Calculated properties

Calculations on orthorhombic MoPd₅ (Cmmm, no. 65) with PET-MAD-S 1.6 (machine-learned potential) yield a V/N of 15 Å³ per atom.

In the lab, RbAuSe (Cmcm) shows a volume of 31.76 Å³/atom (diffraction). Calculations on orthorhombic RbAuSe (Cmcm, no. 63) with r2SCAN+D3(BJ)+SOC yield a V/N of 31 Å³ per atom.